* In₃AlP₄ (P4̄m2, #115): DFT-HSE06 theoretical band-gap energy 1.91 eV; vs experiment: In3AlP4 (alloy, P63mc): band gap 2.05 eV (nanostructure, 300 K, cathodoluminescence)
* LaSc₂Zn (P4mm, #99): N12 formation energy from the elements -0.09 eV per atom
* RbBC (P63/mmc): DFT-HSE06 (remark: doubtful: it includes the strain energy of another functional's geometry) formation energy from the elements 0.48 eV per atom
* Na₂PdH₆ (Fm3̄m, #225): RPA@r²SCAN formation energy from the elements -0.19 eV per atom
* ScZrSi₂As₂ (P4mm, #99): DFT (LDA) theoretical band-gap energy 0.00 eV
* Ti2W (C2/m): DFT-r2SCAN lowest optical phonon frequency at Γ (imaginary shown as negative) 77.67 cm^-1
* CdCuTeF (P4/nmm, #129): DFT-HSE06 N(E) within ~0.2 eV of E_F 0.089 states/eV per atom, elastic stiffness c11 113.0 GPa, elastic stiffness c12 46.79 GPa, elastic stiffness c13 46.22 GPa, elastic stiffness c33 90.17 GPa, elastic stiffness c44 -13.09 GPa
* MgPdCuGa (F4̄3m, #216): DFT-PBEsol formation energy from the elements -0.43 eV per atom
* molybdenum triboride (R3̄m, #166), +2.4% (0001) biaxial strain: DFT-r2SCAN (remark: without LO-TO splitting) ω_max(Γ) 867 cm^-1
* SnCdSeTe (P63mc), on the lattice of SnZnSeTe: rVV10 lowest optical phonon frequency at Γ (imaginary shown as negative) 17.26 cm^-1
* Co₂FeSi (Fm3̄m, #225), +1.5% (001) biaxial strain: rSCAN net magnetization 1.50 μB/atom; vs experiment: unstrained Co2FeSi (Fm-3m): saturation moment per atom 1.48 μB (1.8 K, SQUID magnetometry)
* BaHfAs₂ (P6₃/mmc, #194): MS-PBEl theoretical band-gap energy 0.00 eV
* palladium monogermanide (P4/nmm, #129): DFT-PBEsol D_calc 9.690 g/cc, ⟨d_NN⟩ 2.560 Å, unit-cell parameter a 3.443 Å, c-axis lattice parameter 5.177 Å, ⟨d_NN⟩ (Pd site, 13-fold coordination) 2.897 Å
* RbInO₂ (R3m, #160): DFT-PBEsol static relative permittivity 10.9
* Nb₄Ir₄Ga₂BiSb (I4̄, #82): DFT-HSE06 lowest optical phonon frequency at Γ (imaginary shown as negative) 94.91 cm^-1
* HfPtNiZn (F4̄3m, #216), +2% (111) biaxial strain: DFT-r2SCAN unit-cell parameter a 6.269 Å, D_calc 13.43 g/cc, ⟨d_NN⟩ 2.618 Å, minimum first-shell distance around Ni 2.578 Å, d_max from Ni to its first coordination shell 2.760 Å, strain component in the direction normal to (111) -1.791 %